Calculated properties

W3MoS4Se4 [Pmm2], -1% biaxial strain in the (010) plane | PBE+D3(BJ) | volume 18 Å³ per atom
MgZnO2 [P3m1], -0.8% biaxial strain in the (0001) plane | PBE | volume 12 Å³ per atom
LaBi3O8 [Cm], +3% biaxial strain in the (100) plane | r2SCAN | volume 16 Å³ per atom
LiNbO3 [Pnma] | SevenNet-l3i5 (machine-learned potential) | volume 11 Å³ per atom; vs measured: LiNbO3 (R3c): volume = 10.62 Å³/atom (293 K, diffraction)
Cs5Sr2Bi3 [I4/mmm] | PET-OMat-S (machine-learned potential) | volume 53 Å³ per atom
TaMoS2Te2 [P3m1] | optB88-vdW | volume 23 Å³ per atom
L12 VPt3, -0.5% biaxial strain in the (111) plane | PBE | volume 15 Å³ per atom; vs measured: unstrained VPt3 (Pm-3m): volume = 14.59 Å³/atom (diffraction)
CdZn2Se3 [P3m1] | SevenNet-l3i5 (machine-learned potential) | volume 26 Å³ per atom